Computed values

rock salt AlN, -3% biaxial strain in the (110) plane / CHGNet 0.3.0 (machine-learned potential) / volume 8.0 Å³/atom [expt.: unstrained AlN (P63mc): volume = 10.43 Å³/atom (diffraction)]
ordered Sn₀.₅Ge₀.₅ (Pmna, orthorhombic), +1% biaxial strain in the (001) plane, other dimensions held / DFT-r2SCAN / mean distance to the nearest neighbour 2.585 Å / shortest distance from Sn to its first shell of neighbours 2.670 Å / longest distance from Sn to its first shell of neighbours 2.842 Å
Nb3 W1 (P4/mmm, tetragonal), on the lattice of WMo3 / PW91 / density of states within about 0.2 eV of the Fermi level 0.912 states/eV per atom / mean Fermi velocity 6.390 10⁵ m/s
Cs2 I1 P1 Rb2 (R3̄m, rhombohedral) / PET-MAD-S 1.6 (machine-learned potential) / bulk modulus 8 GPa
Al1 In1 Te3 (P6₃/mmc, hexagonal), at 4 GPa / PBE+D3(BJ) / volume 28.9 Å³/atom
Mo2 Ta1 (P3̄m1, trigonal) / DFT-PBE / volume 16.5 Å³/atom
HfZrGe2Se8 (C222), at 4 GPa / DFT-PBE / density of states within about 0.4 eV of the Fermi level 0.631 states/eV per atom
ordered Ga₀.₃₇₅Al₀.₆₂₅As (P3m1, trigonal), +2.4% biaxial strain in the (11-20) plane, other dimensions held / DFT-r2SCAN / mean distance to the nearest neighbour 2.484 Å / shortest distance from As to its first shell of neighbours 2.482 Å / longest distance from As to its first shell of neighbours 2.518 Å
B2 TiCo, -1.5% uniaxial strain along [111] / DFT-PBE (remark: doubtful) / lattice constant a 2.966 Å / density 6.797 g/cm³ / mean distance to the nearest neighbour 2.534 Å / shortest distance from Ti to its first shell of neighbours 2.534 Å / longest distance from Ti to its first shell of neighbours 2.580 Å / mean transverse strain 0.517 % [expt.: unstrained TiCo (CsCl type, Pm-3m): a = 2.986 Å]
PbCdTe2 (R-3m), -1.5% biaxial strain in the (0001) plane / PET-OMat-S (machine-learned potential) / energy relative to the unstrained cell 2.483 meV/atom / mean in-plane stress, positive in tension -0.830 GPa
CdHgZnSe3 (Cm) / Stillinger-Weber (force field) / lowest optical phonon at the zone centre (negative if imaginary) 68.01 cm⁻¹
O6 Ru1 Sn1 Sr2 (C2/m, monoclinic), +1% uniaxial strain along [001] / DFT-PBE / magnetic moment 0.20 μB/atom
SnSe, sheet / DFT-PBEsol / lowest optical phonon at the zone centre (negative if imaginary) 26.71 cm⁻¹
V4N (Pm-3m) / PET-MAD-S 1.6 (machine-learned potential) / shear modulus (Hill average) 9.34 GPa / Young's modulus (Hill average) 27.61 GPa / elastic constant C11 240.5 GPa / elastic constant C12 193.0 GPa / elastic constant C44 4.41 GPa / Poisson's ratio (Hill average) 0.478
Cu2 F5 Li1 (Cmcm, orthorhombic), +1.2% uniaxial strain along [001] / DFT-PBEsol / lattice constant a 3.819 Å / lattice constant b 10.27 Å / lattice constant c 9.839 Å / density 3.944 g/cm³ / mean distance to the nearest neighbour 1.915 Å / shortest distance from F to its first shell of neighbours 1.885 Å
SnSi5C4Ge2 (P3m1), +1.2% uniaxial strain along [1-100] / DFT-PBE / density of states within about 0.4 eV of the Fermi level 0.161 states/eV per atom / uniaxial stress, positive in tension 1.842 GPa
Ta8Nb2B5 (C2/m), on the lattice of Ta8Nb2C5 / DFT-PBEsol / mean distance to the nearest neighbour 2.209 Å / mean distance from the B site to its 6 nearest neighbours 2.213 Å
Y2ScAlO6 (P-6m2), at 6 GPa / PBEsol0 / calculated smallest direct gap 5.612 eV
Rb2AuVF8 (Immm) / DFT-r2SCAN / largest spin moment on one atom 1.810 μB
Ge2 Sb2 Te5 (P1̄, triclinic) / DFT-PBEsol (remark: doubtful: the cells may differ in a second way, such as a distortion that only some of them made, so their differences needn't come from the stated change) / energy relative to the Cm order 2.039 meV/atom
Bi2 Br1 Cl4 I1, freestanding sheet / DFT-PBEsol (remark: doubtful) / ionization potential 7.27 eV
Hg1 Mn5 O8 (F4̄3m, cubic) / PBE+U / formation energy -1.76 eV/atom
orthorhombic perovskite BaTiO₃, +1.5% uniaxial strain along [100] / DFT-PBE / lattice constant a 4.039 Å / lattice constant b 5.739 Å / lattice constant c 5.776 Å / density 5.784 g/cm³ / mean distance to the nearest neighbour 2.077 Å / shortest distance from Ti to its first shell of neighbours 1.858 Å [expt.: BaTiO3 (Amm2): a = 3.986, b = 5.674, c = 5.69 Å (diffraction, on the paper's own axes); unstrained BaTiO3 (tetragonal, P4mm): density = 5.9988 g/cm³ (single crystal, 298 K)]
PtPdMn2 (P4mm) / DFT-r2SCAN (remark: not the ground state) / density of states within about 0.2 eV of the Fermi level 0.826 states/eV per atom / mean Fermi velocity 3.743 10⁵ m/s / spin polarisation near the Fermi level -0.99 % / largest spin moment on one atom 3.659 μB [expt.: PtPdMn2 (alloy, P4/mmm): ordered moment = 4.09 μB (for Mn, 296 K, neutron powder diffraction)]